- GaAlO3 [R-3]: GW (G0W0@PBEsol) theoretical band gap 6.4 eV [experimental value: GaAlO3 (alloy, R-3c): band gap = 6.45 eV (film, XPS energy-loss onset)]
- PtNi3Ge4 [Pm, no. 6]: PET-OMat-S (machine-learned potential) shear modulus (Hill average) 47.17 GPa, Young's modulus (Hill average) 126.4 GPa